Computed values

According to MACE-MPA-0 (machine-learned potential), Na2In2TeSe3 (#5) (using the Ag2In2TeSe3 cell parameters) (remark: without LO-TO splitting) has a maximum zone-center phonon frequency (no LO-TO splitting) of 236 1/cm. At the rVV10 level, WReS4 (P-6m2) (remark: without LO-TO splitting) shows a maximum zone-center phonon frequency (no LO-TO splitting) of 405 1/cm. According to PET-OMAD-S+D3(BJ) (machine-learned potential), Li2MgSnSe4 (#10) (remark: without LO-TO splitting) has a maximum zone-center phonon frequency (no LO-TO splitting) of 332 1/cm. According to PET-MAD-S 1.6 (machine-learned potential), ordered InP0.75Sb0.25 (#160) (using the In4As3Sb cell parameters) (remark: without LO-TO splitting) has a maximum zone-center phonon frequency (no LO-TO splitting) of 307 1/cm. According to MACE-MPA-0 (machine-learned potential), Zr2CoNi (P21/m) (remark: without LO-TO splitting) has a maximum zone-center phonon frequency (no LO-TO splitting) of 191 1/cm. According to SevenNet-l3i5 (machine-learned potential), NaY2AgSe4 (#10) (under uniaxial strain of -3% in the [010] direction, other dimensions fixed) (remark: without LO-TO splitting) has a maximum zone-center phonon frequency (no LO-TO splitting) of 218 1/cm. According to rVV10, ReMo3Se8 (#187) (remark: without LO-TO splitting) has a maximum zone-center phonon frequency (no LO-TO splitting) of 328 1/cm. According to hybrid DFT (HSE06), KLiMg3O4 (#8) (remark: without LO-TO splitting) has a maximum zone-center phonon frequency (no LO-TO splitting) of 661 1/cm. According to HSEsol, TiVGe (#139) (remark: without LO-TO splitting) has a maximum zone-center phonon frequency (no LO-TO splitting) of 338 1/cm. According to DFT (PBEsol), In3GaAl2As6 (Pmm2) (remark: without LO-TO splitting) has a maximum zone-center phonon frequency (no LO-TO splitting) of 342 1/cm. At the MACE-MPA-0 (machine-learned potential) level, FeSb2 (I4/mcm) (remark: without LO-TO splitting) shows a maximum zone-center phonon frequency (no LO-TO splitting) of 150 1/cm. As measured, FeSb2 (orthorhombic Pnnm) has a highest zone-centre phonon of 269.1 cm⁻¹ (single crystal, 295 K, infrared reflectance). At the hybrid DFT (HSE06) level, FeAuF6 (#148) (+0.8% biaxial strain parallel to (10-10)) (remark: without LO-TO splitting) shows a maximum zone-center phonon frequency (no LO-TO splitting) of 588 1/cm.